Computed values

Compound  Space group  Case  measured  Method  Remark  Result
MgSiO3  Cm  at 5 GPa  MgSiO3 (enstatite, Pbca) at ambient pressure: band gap = 8.8 eV (300 K, normal-incidence specular reflectance)  HSE06@PBE  -  computed energy band gap 4.0 eV
Bi$_{4}$Se$_{3}$Te$_{3}$  -  nanosheet, isotropic in-plane strain of +1.5%  -  HSE06@PBE  -  computed energy band gap 1.2 eV
SSeSnZn  -  nanosheet  -  LAK  doubtful  CBM depth below vacuum 4.3 eV
K4NaCl5  Immm  at 4 GPa  -  SevenNet-0 (machine-learned potential)  -  atomic volume 26 Å^3/atom
tetragonal As$_{3}$GaIn$_{2}$  I$\bar{4}$m2, no. 119  -  -  revTPSS  -  atomic volume 27 Å^3/atom
hexagonal HgMgSe$_{2}$  P6$_{3}$mc, no. 186  -  -  GGA-PBEsol  -  E − E(P3m1) 6.49 meV atom⁻¹
Ba2TiSnO6  P4/mmm  on the lattice of Sr2TiSnO6  -  LDA  doubtful  electron band mass 0.60 mₑ
tetragonal InLiN$_{4}$Ta$_{2}$  I$\bar{4}$m2, no. 119  lattice fixed to that of LiBiTa$_{2}$N$_{4}$  -  GGA-PBEsol  -  average nearest-neighbor distance 2.217 Å; average distance from the In site to its 6 nearest neighbors 2.287 Å
tetragonal O$_{6}$RuSr$_{2}$Zr  P4/mmm, no. 123  -  -  GGA-PBE  -  mass per unit volume 5.679 g/cm^3; average nearest-neighbor distance 2.176 Å; cell parameter a 4.083 Å; cell parameter along the c axis 8.132 Å; average distance from the Zr site to its 6 nearest neighbors 2.058 Å
cubic C$_{3}$Ge$_{5}$  P$\bar{4}$3m, no. 215  uniaxially strained by +2% along [001]  -  GGA-PBEsol  -  atomic volume 14 Å^3/atom
rhombohedral N$_{8}$Si$_{5}$Zr  R$\bar{3}$m, no. 166  -  -  r²SCAN  -  atomic volume 9 Å^3/atom
hexagonal BiTeCl (bismuth tellurochloride)  P6$_{3}$mc, no. 186  -  formation enthalpy = -165.2 kJ/mol, or -0.5709 eV/atom (298 K, from decomposition vapour pressure data)  r²SCAN+rVV10  doubtful: it includes the strain energy of another functional's geometry  formation energy per atom -0.7 eV/atom
tetragonal Al$_{6}$NbW  P4/mmm, no. 123  under 16 GPa  -  r²SCAN  -  lowest zone-center optical phonon frequency (negative if imaginary) 144.6 cm^-1
NaAs  P4/mmm  -  -  PET-MAD-S 1.6 (machine-learned potential)  -  lowest zone-center optical phonon frequency (negative if imaginary) 137.9 cm^-1
monoclinic Al$_{5}$CoCuIrRu$_{2}$  Pm, no. 6  -  -  GGA-PBEsol  -  average distance from the Ru site to its 8 nearest neighbors 2.543 Å
cubic Bi$_{2}$CoO$_{6}$Ti  Fm$\bar{3}$m, no. 225  -  -  r²SCAN  -  density of states N(E) averaged over approximately E$_{F}$ ± 0.2 eV 0.429 states/eV per atom; degree of spin polarisation around E$_{F}$ -80.97 %; maximum site-projected spin moment 2.735 Bohr magnetons